Simulation summary

crystal & symmetry & case & observed & functional & remark & result \\
\hline
Pd2Co3Fe5 & P4/mmm & - & - & LDA & - & density of states within about 0.2 eV of the Fermi level 0.942 states/eV per atom; spin polarisation near the Fermi level -62.48 %; largest spin moment on one atom 2.818 μB \\
SnSb7 & R-3 & - & - & RPBE & - & density of states within about 0.2 eV of the Fermi level 0.490 states/eV per atom \\
bcc Fe & - & - & ordered moment 2.2 μB (for Fe, neutron scattering) & revPBE & - & density of states within about 0.2 eV of the Fermi level 0.991 states/eV per atom; mean Fermi velocity 3.749 10⁵ m/s; spin polarisation near the Fermi level 38.45 %; largest spin moment on one atom 2.320 μB \\
ReWSe2Te2 & P-6m2 & - & - & r2SCAN+rVV10 & - & density of states within about 0.2 eV of the Fermi level 0.374 states/eV per atom \\
Nb3CN2 & P-6m2 & -4.5% biaxial strain in the (0001) plane & - & PBE & - & density of states within about 0.2 eV of the Fermi level 0.367 states/eV per atom; energy relative to the unstrained cell 107.5 meV/atom; mean in-plane stress, positive in tension -37.00 GPa \\
SnPdNi2 & Fm-3m & - & - & PBE & - & density of states within about 0.2 eV of the Fermi level 0.582 states/eV per atom; mean Fermi velocity 5.762 10⁵ m/s \\
ordered Sn0.5Ge0.5 & P6_3/mmc & - & - & PBE & doubtful & density of states within about 0.2 eV of the Fermi level 0.494 states/eV per atom \\
RuTiC & P-62m & - & - & BLYP & - & density of states within about 0.2 eV of the Fermi level 0.633 states/eV per atom \\
NbZrSr2O6 & P4/mmm & at 4 GPa & - & PBEsol & - & density of states within about 0.2 eV of the Fermi level 0.216 states/eV per atom \\
SiGe & I-4m2 & - & - & LDA (VWN) & - & density of states within about 0.2 eV of the Fermi level 0.365 states/eV per atom; mean Fermi velocity 13.13 10⁵ m/s \\
WReS4 & - & sheet & - & LDA & - & density of states within about 0.2 eV of the Fermi level 0.526 states/eV per atom \\
WReTe4 & - & nanosheet & - & PBEsol & - & density of states within about 0.2 eV of the Fermi level 0.329 states/eV per atom \\
Mo2TiHfC4 & C2/m & - & - & r2SCAN+SOC & - & density of states within about 0.2 eV of the Fermi level 0.314 states/eV per atom \\
HfZr2TiN4 & Pmm2 & +1% uniaxial strain along [100] & - & PBEsol & - & density of states within about 0.2 eV of the Fermi level 0.287 states/eV per atom \\
MoSnS4 & Cm & - & - & revPBE & - & density of states within about 0.2 eV of the Fermi level 0.338 states/eV per atom \\
AgTlSe2 & R-3m & - & - & vdW-DF-cx & - & density of states within about 0.2 eV of the Fermi level 0.645 states/eV per atom; mean Fermi velocity 5.463 10⁵ m/s \\
CuAuO4 & Amm2 & at 4 GPa & - & PBE+D3(BJ) & - & density of states within about 0.2 eV of the Fermi level 0.598 states/eV per atom \\
MoNbS3Se & P3m1 & at 0.5 GPa & - & r2SCAN+D3(BJ) & - & density of states within about 0.2 eV of the Fermi level 0.436 states/eV per atom \\
NbWS2Te2 & P3m1 & +1% uniaxial strain along [1-100], other dimensions held & - & PBE & - & density of states within about 0.2 eV of the Fermi level 0.629 states/eV per atom \\
Mo3Ti & Cmmm & - & - & PBEsol & - & density of states within about 0.2 eV of the Fermi level 0.874 states/eV per atom; mean Fermi velocity 4.554 10⁵ m/s; shear modulus (Hill average) 93.64 GPa; Young's modulus (Hill average) 247.5 GPa; Poisson's ratio (Hill average) 0.322; longitudinal speed of sound in a polycrystal 6.266 km/s \\
Mn2SrAs2 & P-3m1 & +2% biaxial strain in the (0001) plane, other dimensions held & unstrained Mn2SrAs2 (trigonal CaAl2Si2-type, P-3m1): ordered moment 3.6 μB (for Mn, neutron diffraction) & r2SCAN & not the ground state & density of states within about 0.2 eV of the Fermi level 0.858 states/eV per atom; spin polarisation near the Fermi level -36.83 %; largest spin moment on one atom 3.907 μB \\
MgSnAs2 & R3m & - & - & r2SCAN+D3(BJ) & doubtful & density of states within about 0.2 eV of the Fermi level 0.033 states/eV per atom \\
InLiOTe & Pmm2 & +1.6% biaxial strain in the (001) plane, other dimensions held & - & PBEsol+D3 & - & density of states within about 0.2 eV of the Fermi level 0.234 states/eV per atom; mean Fermi velocity 4.390 10⁵ m/s \\
gamma-CuTi-type AgZr & - & -1% biaxial strain in the (100) plane & - & r2SCAN+rVV10 & - & density of states within about 0.2 eV of the Fermi level 0.540 states/eV per atom; mean Fermi velocity 4.996 10⁵ m/s \\